When CrSi in P213 is calculated with BLYP, the ΔEf is 0.0 eV atom⁻¹. When it is measured, the formation enthalpy is -53.3 kJ/mol (298 K, Knudsen effusion mass spectrometry). When cubic SrF2 in Fm-3m is calculated with MACE-MPA-0 (a learned potential that was trained on PBE), at its own relaxed structure and not DFT's, the ΔEf is -3.9 eV atom⁻¹. Experimentally, it has a formation enthalpy of -289 kcal/mol (298 K). We ran DFT (PBE) on Cu3Au-type PdCu3 and found that its ΔEf is -0.1 eV atom⁻¹. We ran optB88-vdW on AlB2-type CrB2 and found that its ΔEf is -0.3 eV atom⁻¹. As measured, CrB2 (P6/mmm) has a formation enthalpy of -130 kJ/mol (298 K). When antifluorite Na2S is calculated with r²SCAN-L, the ΔEf is -1.2 eV atom⁻¹. Experiment gives Na2S (Fm-3m) a formation enthalpy of -372 kJ/mol (cubic, 298 K). When CrB-type YSi in Cmcm is calculated with revPBE, the ΔEf is -0.8 eV atom⁻¹. As measured, YSi (Cmcm) has a formation enthalpy of -135 kJ/mol (298 K). When Cs2ZnGe3Te8 in P212121 is calculated with revTPSS, the ΔEf is -0.4 eV atom⁻¹. When Cu12Sb4S13 in I-43m is calculated with vdW-DF3-opt2, the ΔEf is -0.3 eV atom⁻¹. In the lab, Cu12Sb4S13 (I-43m) shows a formation enthalpy of -929 kJ/mol (at 298 K, by electromotive force measurements).